Task: estimate the PBEsol result for the (110) surface of vacancy-ordered double perovskite Cs2PtBr6 in Fm-3m (11.3 Å film).
Answer: conduction band minimum below the vacuum level 4.97 eV

Q: What does LDA give for a (100) slab of LiCuBr2 in No. 31 (t_film = 4.0 Å)?
A: The conduction band minimum below the vacuum level is 2.60 eV.

Task: estimate the RPBE result for a (100) slab of SnGeO4 in No. 65 (t_film = 16.3 Å).
Answer: conduction band minimum below the vacuum level 7.11 eV

Q: What does optB88-vdW give for the (11-20) surface of SrCa4S5 in R-3m (6.1 Å film)?
A: The conduction band minimum below the vacuum level is 2.41 eV.

Q: What does HSE06@PBE give for a (11-20) slab of InGaP2 in No. 156 (t_film = 6.0 Å)?
A: The conduction band minimum below the vacuum level is 4.21 eV.

Q: What does PBE give for a (110) slab of gamma-copper monochloride (t_film = 9.4 Å)?
A: The conduction band minimum below the vacuum level is 4.09 eV.

Task: estimate the LDA result for the (010) surface of Cs2KRbS6 in Cm (7.6 Å film).
Answer: conduction band minimum below the vacuum level 3.02 eV

Q: What does HSE06 give for bromine on the sulfur site (Br_S) in a sheet of gallium monosulfide (1 of 18 replaced) (remark: doubtful)?
A: The conduction band minimum below the vacuum level is 3.77 eV.

In experiments on BeO (P63mc), the electron affinity is 1.5 eV.
Task: estimate the HSEsol result for the (001) surface of BeO in P42/mnm (9.4 Å film).
Answer: conduction band minimum below the vacuum level 1.28 eV

Task: estimate the PBE+D3(BJ) result for a freestanding sheet of Zr2N2ClBr in No. 160 (1 layer thick) (remark: doubtful).
Answer: conduction band minimum below the vacuum level 4.82 eV

In the lab, SnS2 (P-3m1) shows an electron affinity of 4.16 eV (single crystal, 300 K, slight surface contamination, possible band bending, XPS and IPES).
Q: What does r2SCAN give for a sheet of 4H-SnS2 in P63mc (2 layers)?
A: The conduction band minimum below the vacuum level is 5.28 eV.

Task: estimate the r2SCAN+D3(BJ) result for the (100) surface of BaLi2GeS4 in I-42m (6.7 Å film).
Answer: conduction band minimum below the vacuum level 3.25 eV

Task: estimate the PBEsol result for a (110) slab of zincblende copper monobromide (t_film = 15.8 Å).
Answer: conduction band minimum below the vacuum level 4.24 eV

Task: estimate the HSE06@PBE result for a (110) slab of NaLiSe in No. 216 (t_film = 4.6 Å) (remark: doubtful: the cells may differ in a second way, such as a distortion that only some of them made, so their differences needn't come from the stated change).
Answer: conduction band minimum below the vacuum level 1.78 eV

Task: estimate the PBEsol result for a (110) slab of NaCl-type magnesium telluride (t_film = 12.5 Å).
Answer: conduction band minimum below the vacuum level 4.21 eV

Q: What does PBE+D3(BJ) give for the (101) surface of Na4SSe in P4/mmm (3.8 Å film)?
A: The conduction band minimum below the vacuum level is 1.76 eV.

Task: estimate the HSE06@PBE result for the (100) surface of KAlF4 in I-4m2 (18.3 Å film).
Answer: conduction band minimum below the vacuum level 2.46 eV

Task: estimate the PBEsol result for the (110) surface of CdO in F-43m (5.4 Å film).
Answer: conduction band minimum below the vacuum level 4.82 eV

Q: What does r2SCAN give for a (010) slab of BeZn2S2Se in No. 44 (t_film = 5.6 Å)?
A: The conduction band minimum below the vacuum level is 3.19 eV.

Task: estimate the PBEsol result for a freestanding sheet of W3TeS5 (remark: doubtful).
Answer: conduction band minimum below the vacuum level 4.13 eV

Experimentally, InSe (layered, R3m) has an electron affinity of 4.45 eV (few layers).
Q: What does LDA give for a sheet of monoclinic InSe in C2/m (3 layers)?
A: The conduction band minimum below the vacuum level is 4.40 eV.

Task: estimate the HSE06@PBE result for a (11-20) slab of BeMgO2 in No. 156 (t_film = 6.1 Å).
Answer: conduction band minimum below the vacuum level 1.86 eV

Q: What does LDA give for a (110) slab of β-carborundum (slab thickness 6.2 Å, H-passivated)?
A: The conduction band minimum below the vacuum level is 2.96 eV.

Q: What does PBE+D3 give for a (11-20) slab of Sn2GeSi in No. 160 (slab thickness 8.6 Å, H-passivated)?
A: The conduction band minimum below the vacuum level is 3.44 eV.